rock-salt GaN (Fm-3m); r2SCAN meta-GGA; volume: 9.4 Å³/atom; vs measured: GaN (P63mc): volume = 11.52 Å³/atom (diffraction)
Bi2La3S (Immm, no. 71); DFT (PBEsol); volume: 31.6 Å³/atom